Simulation summary

Task: estimate the HSE06@PBE result for a 2D slab of BiSb3Se3Te3 in Cm, monoclinic (thickness 1 layer).
Answer: calculated smallest direct gap 1.315 eV

In the lab, bulk WS2 (P63/mmc) shows a smallest direct gap of 2.0 eV (300 K, A exciton transition energy, exciton binding not added).
Task: estimate the rev-vdW-DF2 result for a 2D slab of tungsten disulfide in P6_3/mmc, hexagonal (3-layer).
Answer: calculated smallest direct gap 1.863 eV

Task: estimate the PBE+D3 result for the (110) surface of Cs2AgGaF6 in Fm-3m (6.4 Å film).
Answer: calculated smallest direct gap 2.799 eV

Q: What does GGA-PBEsol give for the (010) surface plane of SnGe3Se2Te2 in Cm, monoclinic (film thickness 8.2 Å)?
A: The calculated smallest direct gap is 0.680 eV.

Task: estimate the rev-vdW-DF2 result for a 2D slab of InGaSSe in P6_3mc, hexagonal (thickness 1 layer).
Answer: calculated smallest direct gap 1.836 eV

Q: What does r²SCAN give for the (010) surface plane of In2GaAsP2 in Cc, monoclinic (film thickness 18.5 Å)?
A: The calculated smallest direct gap is 1.322 eV.

Task: estimate the PBE0@PBE result for the (100) surface plane of AgLiS in Cmcm, orthorhombic (film thickness 9.0 Å).
Answer: calculated smallest direct gap 3.711 eV

Task: estimate the HSE result for the (110) surface plane of titanium orthosilicate in Imm2, orthorhombic (film thickness 9.7 Å).
Answer: calculated smallest direct gap 1.985 eV

Task: estimate the HSE06+D3(BJ) result for a sheet of Zn2PI in R3m (3 layers).
Answer: calculated smallest direct gap 1.843 eV

Q: What does HSE06@PBE give for the (11-20) surface plane of YTeCl in P6_3mc, hexagonal (film thickness 4.2 Å)?
A: The calculated smallest direct gap is 2.926 eV.

As measured, bulk ZnO (P63mc) has a band gap of 3.37 eV (powder, 10 K, photoluminescence).
Task: estimate the HSE06@PBE result for the (10-10) surface plane of wurtzite zinc oxide (film thickness 8.5 Å).
Answer: calculated smallest direct gap 2.627 eV

Q: What does r²SCAN give for the (100) surface plane of MgHg2Te3 in I-4m2, tetragonal (film thickness 9.2 Å)?
A: The calculated smallest direct gap is 1.296 eV.